Calculated properties

Compound	Symmetry	Case	lab value	Method	Remark	Result
γ-copper monobromide	-	-	band gap 3.0 eV (zincblende, direct, approximate), optical gap 2.96 eV (Z1)	hybrid DFT (HSE06)	-	theoretical least direct gap 2.20 eV; theoretical band gap with spin-orbit coupling 2.14 eV
MgInGaTe4	I-4	-	-	hybrid DFT (HSE06)	-	theoretical least direct gap 2.16 eV; theoretical band gap with spin-orbit coupling 1.85 eV
Ho4O4S3	Amm2	-	-	hybrid DFT (HSE06)	4f levels left out	theoretical least direct gap 3.02 eV
ordered ZnTe0.5Se0.5	R3m	-	ZnTe0.5Se0.5 (alloy, F-43m): band gap 2.3 eV	hybrid DFT (HSE06)	-	theoretical least direct gap 1.51 eV; theoretical band gap with spin-orbit coupling 1.22 eV
germanium diarsenide (GeAs2)	Pbam	-	band gap 1.06 eV (orthorhombic GeAs2 type), band gap 1.06 eV	HSE06+D3	-	theoretical least direct gap 1.09 eV; theoretical band gap with spin-orbit coupling 1.02 eV; density 5.56 g/cm³; energy above competing phases -8 meV/atom
Al6C3N2	R-3m	-	-	hybrid DFT (HSE06)	-	theoretical least direct gap 3.26 eV
Zn2SiO5	Imm2	-	-	hybrid DFT (HSE06)	-	theoretical least direct gap 4.51 eV
Bi2Al4Se7	P-1	NM calculation	-	DFT (r2SCAN)	-	theoretical least direct gap 1.57 eV
Cu2Ga2Te3Se	C2	-	-	hybrid DFT (HSE06)	-	theoretical least direct gap 1.32 eV; theoretical band gap with spin-orbit coupling 1.13 eV
NiGe(BO3)2	R-3	-	-	hybrid DFT (HSE06)	-	theoretical least direct gap 5.86 eV; density 4.82 g/cm³; energy above competing phases 3 meV/atom
BaSBr	Immm	-	-	hybrid DFT (HSE06)	-	theoretical least direct gap 3.45 eV
GaAl3As4	P-43m	-	Ga0.25Al0.75As (alloy, F-43m): smallest direct gap 2.42 eV (300 K, Schottky barrier photoresponse)	hybrid DFT (HSE06)	-	theoretical least direct gap 2.07 eV; density 4.08 g/cm³; energy above competing phases 3 meV/atom
orthorhombic LaYO3	Pnma	-	-	HSEsol	-	theoretical least direct gap 6.31 eV; density 6.18 g/cm³; energy above competing phases 22 meV/atom
Ag2HgSnTe3S	Cm	-	-	hybrid DFT (HSE06)	-	theoretical least direct gap 0.41 eV
Ca3V4O13	C2/c	-	-	hybrid DFT (HSE06)	-	theoretical least direct gap 4.66 eV
Zn3Te2Se	Imm2	-	-	hybrid DFT (HSE06)	-	theoretical least direct gap 2.06 eV; theoretical band gap with spin-orbit coupling 1.83 eV
SrFeSbO5	P-1	-	-	DFT (r2SCAN)	-	theoretical least direct gap 2.24 eV
CuHg2GaSe4	I-4	-	-	hybrid DFT (HSE06)	-	theoretical least direct gap 0.48 eV; theoretical band gap with spin-orbit coupling 0.39 eV
ordered Cd0.8Zn0.2Te	R3m	-	Cd0.8Zn0.2Te (alloy, F-43m): optical gap 1.57 eV (300 K, transmission cut-on energy, optical transmission)	hybrid DFT (HSE06)	-	theoretical least direct gap 1.53 eV
NaGeNbO5	P2_1/c	-	-	hybrid DFT (HSE06)	-	theoretical least direct gap 4.87 eV; theoretical band gap with spin-orbit coupling 4.87 eV
CuCrTeO6	Pc	-	-	r2SCAN+U	-	theoretical least direct gap 0.27 eV; theoretical band gap with spin-orbit coupling 0.16 eV
KPrCdTe3	Cmcm	-	-	hybrid DFT (HSE06)	4f levels left out	theoretical least direct gap 2.17 eV
BaAg2S2	P-3m1	-	-	hybrid DFT (HSE06)	-	theoretical least direct gap 2.00 eV; theoretical band gap with spin-orbit coupling 1.98 eV
zircon-type ScVO4	I41/amd	-	optical gap 3.49 eV (77 K, lowest band of the luminescence excitation spectrum)	hybrid DFT (HSE06)	-	theoretical least direct gap 4.17 eV
rubidium tellurite (Rb2TeO3)	C2/m	-	-	hybrid DFT (HSE06)	-	theoretical least direct gap 4.93 eV; theoretical band gap with spin-orbit coupling 4.78 eV
Gd3BiO4Br4	Amm2	-	-	hybrid DFT (HSE06)	-	theoretical least direct gap 4.86 eV; theoretical band gap with spin-orbit coupling 4.36 eV
Ba3Ti2O7	Fmm2	-	-	hybrid DFT (HSE06)	-	theoretical least direct gap 4.06 eV; theoretical band gap with spin-orbit coupling 3.89 eV
Sb2Se2S	R-3m	-	Sb2Se2S (alloy, Pnma): band gap 1.25 eV (nanostructure, optical absorption)	r2SCAN+rVV10	-	theoretical least direct gap 0.12 eV
AgPt2Se3	P-3m1	-	-	hybrid DFT (HSE06)	-	theoretical least direct gap 0.76 eV; theoretical band gap with spin-orbit coupling 0.56 eV
Ba2LaSbO6	R-3	-	-	hybrid DFT (HSE06)	-	theoretical least direct gap 6.00 eV; theoretical band gap with spin-orbit coupling 5.94 eV; density 6.54 g/cm³; energy above competing phases -58 meV/atom
Sr4Bi6O19	I23	-	-	hybrid DFT (HSE06)	-	theoretical least direct gap 1.53 eV
barium gallate (BaGa2O4)	P2_1/c	-	-	hybrid DFT (HSE06)	-	theoretical least direct gap 5.03 eV